{"compound": "CrNi3", "space_group": "Pmmm", "system": "+1.5% biaxial strain in the (001) plane, other dimensions held", "method": "r2SCAN meta-GGA", "calculated electronic band gap [eV]": 0.00}
{"compound": "rhombohedral MgSn2Pb2Te5", "space_group": "R3m", "method": "r2SCAN-L", "calculated electronic band gap [eV]": 0.59}
{"compound": "rhombohedral In4Ba3O9", "space_group": "R32", "method": "HSE06 hybrid DFT", "calculated electronic band gap [eV]": 3.06}
{"compound": "trigonal PdCo2Mn", "space_group": "P3m1", "method": "PBEsol+DMFT", "calculated electronic band gap [eV]": 0.00}
{"compound": "trigonal Ag7Cu2", "space_group": "P-31m", "method": "optB86b-vdW", "calculated electronic band gap [eV]": 0.00}
{"compound": "orthorhombic Ag5Ti", "space_group": "Cmmm", "method": "DFT (PBEsol)", "calculated electronic band gap [eV]": 0.00}
{"compound": "Pb2AlTaO6", "space_group": "Fm-3m", "method": "r2SCAN meta-GGA", "calculated electronic band gap [eV]": 3.22}
{"compound": "orthorhombic AlGaZn2La", "space_group": "Imm2", "system": "+1% isotropic strain within the (001) plane", "method": "v2-sregTM", "calculated electronic band gap [eV]": 0.00}
{"compound": "BiOF", "space_group": "P3m1", "method": "r2SCANh", "calculated electronic band gap [eV]": 2.61, "lab value": "BiOF (P4/nmm): band gap 3.4 eV"}
{"compound": "orthorhombic Ni4Pd3", "space_group": "Imm2", "system": "ferromagnetic order", "method": "HISS", "calculated electronic band gap [eV]": 0.00}
{"compound": "monoclinic Au2Na2SeS5", "space_group": "C2", "method": "revM11", "calculated electronic band gap [eV]": 7.12}
{"compound": "tetragonal MoO3", "space_group": "P-421m", "method": "M06-SX", "calculated electronic band gap [eV]": 2.75, "lab value": "MoO3 (orthorhombic alpha-MoO3, Pnma): band gap 3.2 eV"}